Relaxed structures from a DFT study of K on Zn's site in ZnS (F-43m)

They can include metastable forms and reference structures, such as a clean host or a free molecule. Learned potentials proposed many of the starting structures, and made any amorphous part.

A periodic cell (KS27Zn26, charge +1), relaxed in HSE06:
54
Lattice="-8.0852 0 8.0852 0 8.0852 8.0852 -8.0852 8.0852 0" pbc="T T T"
Zn -2.638 0.372 2.616
Zn -0.016 2.568 2.568
Zn -5.442 2.935 2.631
Zn -8.186 5.428 2.849
S -4.051 4.157 4.035
S -6.768 6.774 4.06
S -9.461 9.528 4.141
Zn -5.379 0.602 5.359
Zn -2.653 2.929 5.421
Zn -5.435 5.441 5.418
Zn -8.12 8.091 5.41
Zn -5.39 10.661 5.376
S -6.756 4.045 6.741
S -9.462 6.718 6.734
S -4.079 6.776 6.753
S -6.787 9.437 6.77
S -12.026 9.613 6.786
S -9.361 12.359 6.773
K -7.959 15.113 7.931
Zn -13.187 5.284 8.044
Zn -5.513 2.668 8.149
Zn -8.104 5.378 8.089
Zn -10.747 8.124 8.066
Zn -5.43 8.092 8.104
Zn -2.586 10.659 8.088
Zn -8.082 10.873 8.064
Zn -2.872 5.424 8.167
S -14.893 9.315 9.346
S -6.791 12.367 9.341
S -9.449 4.027 9.437
S -12.113 6.785 9.39
S -9.412 9.494 9.397
S -4.162 9.532 9.444
S -12.191 12.036 9.443
S -6.748 6.716 9.451
S -9.963 14.615 9.942
Zn -5.492 5.251 10.721
Zn -10.762 5.448 10.746
Zn -13.534 8.132 10.741
Zn -8.081 8.124 10.731
Zn -10.809 10.748 10.795
S -6.802 9.618 12.008
S -14.833 11.918 12.042
S -9.405 6.787 12.1
S -12.124 9.358 12.109
S -9.459 12.04 12.175
S -12.524 14.566 12.512
Zn -8.073 5.273 13.165
Zn -10.76 8.133 13.521
Zn -8.169 10.755 13.582
Zn -10.735 13.339 13.562
S -14.026 14.563 14.007
S -12.056 11.92 14.817
S -9.367 9.318 14.88

A periodic cell (KS27Zn26, charge -1), relaxed in HSE06 with forces of up to 0.11 eV/Å left:
54
Lattice="-8.0852 0 8.0852 0 8.0852 8.0852 -8.0852 8.0852 0" pbc="T T T"
Zn -2.728 0.022 2.705
Zn -0.022 2.701 2.677
S -4.06 4.053 4.038
S -6.756 6.744 4.035
S -9.456 9.447 4.043
Zn -2.709 2.713 5.39
Zn -5.411 5.413 5.384
Zn -8.108 8.098 5.38
S -6.747 4.056 6.727
S -9.453 6.735 6.73
S -4.061 6.74 6.734
S -12.144 9.446 6.729
S -6.753 9.439 6.734
S -9.449 12.143 6.735
K -7.985 15.91 8.027
Zn -5.409 2.716 8.087
Zn -8.1 5.396 8.082
Zn -2.758 5.369 8.096
Zn -10.803 8.094 8.073
Zn -5.401 8.097 8.086
Zn -8.101 10.798 8.08
Zn -2.688 10.772 8.083
S -9.458 4.059 9.436
S -12.147 6.742 9.427
S -6.745 6.734 9.436
S -9.448 9.433 9.428
S -4.066 9.447 9.438
S -12.156 12.104 9.428
S -6.753 12.146 9.427
S -14.692 9.591 9.573
S -9.684 14.598 9.663
Zn -10.797 5.414 10.776
Zn -13.48 8.12 10.791
Zn -8.093 8.093 10.78
Zn -10.804 10.791 10.786
Zn -5.415 10.799 10.773
Zn -8.121 13.449 10.824
Zn -13.476 13.465 10.792
S -9.446 6.743 12.127
S -12.135 9.426 12.129
S -6.747 9.441 12.124
S -14.841 12.082 12.086
S -9.446 12.099 12.146
S -12.12 14.83 12.102
Zn -8.099 5.34 13.403
Zn -5.356 8.103 13.421
Zn -10.802 8.117 13.472
Zn -13.479 10.797 13.46
Zn -8.108 10.79 13.48
Zn -10.81 13.468 13.458
S -14.488 14.478 14.464
S -9.563 9.559 14.696
S -12.095 12.076 14.822
Zn -13.418 13.421 16.155

A periodic cell (KS27Zn26, net moment 1 μB), relaxed in HSE06:
54
Lattice="-8.0852 0 8.0852 0 8.0852 8.0852 -8.0852 8.0852 0" pbc="T T T"
Zn -5.436 2.852 2.651
Zn -2.808 0.225 2.781
Zn -8.163 5.354 2.851
S -4.054 4.122 4.035
S -6.775 6.77 4.046
S -9.452 9.52 4.09
Zn -5.305 0.23 5.282
Zn -2.671 2.853 5.416
Zn -5.425 5.438 5.398
Zn -8.118 8.119 5.396
Zn -5.384 10.746 5.363
S -6.749 4.05 6.726
S -9.45 6.736 6.723
S -4.067 6.765 6.75
S -12.082 9.524 6.724
S -6.768 9.464 6.749
S -9.402 12.299 6.768
Zn -13.315 5.349 8.008
Zn -5.492 2.643 8.091
Zn -8.1 5.391 8.075
Zn -2.868 5.363 8.145
Zn -10.777 8.119 8.056
Zn -5.419 8.114 8.09
Zn -8.099 10.852 8.072
K -8.072 15.285 8.084
S -9.448 4.048 9.424
S -6.746 6.734 9.427
S -12.127 6.768 9.398
S -14.863 9.38 9.392
S -9.423 9.464 9.404
S -4.117 9.52 9.429
S -12.207 12.021 9.433
S -6.79 12.291 9.379
S -9.947 14.554 9.932
Zn -8.084 2.638 10.679
Zn -5.425 5.344 10.744
Zn -10.775 5.437 10.749
Zn -13.517 8.135 10.74
Zn -8.082 8.114 10.753
Zn -10.807 10.75 10.787
S -14.822 12.017 12.044
S -9.422 6.764 12.105
S -12.135 9.382 12.12
S -6.744 9.519 12.057
S -12.14 14.769 12.12
S -9.453 12.017 12.193
Zn -8.028 5.357 13.297
Zn -10.758 8.13 13.499
Zn -10.769 13.428 13.489
Zn -8.112 10.717 13.558
S -14.315 14.544 14.299
S -12.061 12.012 14.802
S -9.406 9.367 14.851
Zn -10.699 10.714 16.147

A periodic cell (KS27Zn26, charge +1), relaxed in DD-RSH-CAM with forces of up to 0.11 eV/Å left:
54
Lattice="-8.0852 0 8.0852 0 8.0852 8.0852 -8.0852 8.0852 0" pbc="T T T"
Zn -2.665 0.369 2.644
Zn -0.019 2.555 2.562
Zn -5.45 2.949 2.623
Zn -8.187 5.427 2.849
S -4.052 4.159 4.034
S -6.768 6.777 4.06
S -9.463 9.533 4.152
Zn -5.373 0.616 5.353
Zn -2.645 2.943 5.429
Zn -5.434 5.442 5.417
Zn -8.121 8.09 5.412
Zn -5.389 10.656 5.376
S -6.755 4.045 6.739
S -9.464 6.717 6.734
S -4.079 6.779 6.753
S -6.79 9.44 6.773
S -12.017 9.623 6.791
S -9.352 12.38 6.776
K -7.96 15.076 7.932
Zn -13.183 5.288 8.03
Zn -8.104 5.376 8.09
Zn -10.744 8.126 8.066
Zn -5.432 8.091 8.105
Zn -2.581 10.646 8.092
Zn -8.081 10.881 8.064
Zn -5.522 2.657 8.151
Zn -2.873 5.422 8.168
S -14.913 9.287 9.327
S -6.794 12.388 9.331
S -9.451 4.029 9.44
S -12.114 6.788 9.386
S -9.408 9.5 9.393
S -4.172 9.537 9.446
S -12.193 12.028 9.441
S -6.748 6.715 9.454
S -9.97 14.619 9.948
Zn -5.482 5.254 10.721
Zn -10.763 5.454 10.748
Zn -13.537 8.129 10.736
Zn -8.081 8.126 10.729
Zn -10.808 10.745 10.794
S -6.809 9.629 12
S -14.827 11.909 12.032
S -9.401 6.791 12.1
S -12.123 9.354 12.108
S -9.457 12.033 12.177
S -12.531 14.584 12.518
Zn -8.058 5.277 13.161
Zn -10.754 8.13 13.524
Zn -8.172 10.744 13.591
Zn -10.735 13.343 13.553
S -14.023 14.568 14.003
S -12.046 11.912 14.811
S -9.348 9.291 14.901

A periodic cell (KS27Zn26, charge -1), relaxed in DD-RSH-CAM:
54
Lattice="-8.0852 0 8.0852 0 8.0852 8.0852 -8.0852 8.0852 0" pbc="T T T"
Zn -2.728 0.025 2.705
Zn -0.023 2.698 2.676
S -4.061 4.056 4.039
S -6.755 6.744 4.034
S -9.458 9.45 4.044
Zn -2.711 2.714 5.391
Zn -5.411 5.414 5.386
Zn -8.107 8.097 5.378
S -6.747 4.057 6.726
S -9.451 6.74 6.731
S -4.059 6.742 6.732
S -12.145 9.447 6.729
S -6.757 9.436 6.737
S -9.451 12.148 6.734
K -7.979 15.887 8.023
Zn -5.408 2.717 8.086
Zn -8.101 5.395 8.082
Zn -2.761 5.366 8.095
Zn -10.804 8.094 8.074
Zn -5.4 8.095 8.086
Zn -8.101 10.801 8.079
Zn -2.686 10.771 8.084
S -9.457 4.059 9.437
S -12.15 6.743 9.427
S -6.748 6.737 9.434
S -9.443 9.432 9.424
S -4.065 9.45 9.436
S -12.158 12.105 9.433
S -6.754 12.149 9.429
S -14.696 9.586 9.566
S -9.683 14.6 9.66
Zn -10.799 5.414 10.775
Zn -13.479 8.12 10.793
Zn -8.094 8.092 10.783
Zn -10.801 10.788 10.782
Zn -5.413 10.801 10.772
Zn -8.122 13.447 10.826
Zn -13.479 13.47 10.793
S -9.449 6.741 12.127
S -12.135 9.431 12.13
S -6.748 9.447 12.122
S -14.837 12.082 12.084
S -9.45 12.099 12.147
S -12.119 14.829 12.103
Zn -8.097 5.338 13.4
Zn -5.356 8.105 13.419
Zn -10.8 8.116 13.471
Zn -13.483 10.794 13.463
Zn -8.109 10.789 13.481
Zn -10.809 13.471 13.46
S -14.489 14.48 14.467
S -9.555 9.55 14.706
S -12.093 12.075 14.817
Zn -13.416 13.416 16.156

A periodic cell (KS27Zn26, net moment 1 μB), relaxed in DD-RSH-CAM:
54
Lattice="-8.0852 0 8.0852 0 8.0852 8.0852 -8.0852 8.0852 0" pbc="T T T"
Zn -5.446 2.87 2.641
Zn -2.811 0.249 2.787
Zn -8.169 5.354 2.863
S -4.057 4.127 4.032
S -6.772 6.773 4.045
S -9.452 9.534 4.103
Zn -5.3 0.254 5.279
Zn -2.664 2.875 5.423
Zn -5.423 5.44 5.399
Zn -8.118 8.118 5.396
Zn -5.385 10.744 5.363
S -6.749 4.051 6.725
S -9.451 6.737 6.722
S -12.07 9.536 6.724
S -6.773 9.468 6.749
S -4.07 6.773 6.752
S -9.394 12.321 6.776
Zn -13.304 5.348 8.002
Zn -5.501 2.629 8.089
Zn -8.1 5.39 8.074
Zn -2.88 5.36 8.147
Zn -10.776 8.119 8.056
Zn -5.422 8.117 8.094
Zn -8.097 10.861 8.074
K -8.077 15.215 8.084
S -9.448 4.05 9.424
S -6.744 6.734 9.428
S -12.127 6.771 9.399
S -14.887 9.353 9.368
S -9.421 9.468 9.399
S -4.125 9.532 9.428
S -12.218 12.009 9.434
S -6.796 12.319 9.374
S -9.964 14.559 9.945
Zn -8.086 2.624 10.67
Zn -5.426 5.34 10.745
Zn -13.521 8.135 10.736
Zn -10.774 5.439 10.751
Zn -8.078 8.117 10.751
Zn -10.807 10.746 10.786
S -6.745 9.532 12.049
S -14.823 12.005 12.035
S -9.419 6.772 12.103
S -12.136 9.378 12.12
S -12.141 14.768 12.121
S -9.454 12.004 12.203
Zn -8.024 5.355 13.287
Zn -10.754 8.13 13.504
Zn -10.767 13.424 13.489
Zn -8.111 10.704 13.57
S -14.302 14.55 14.284
S -12.051 12 14.801
S -9.381 9.336 14.876
Zn -10.687 10.701 16.148
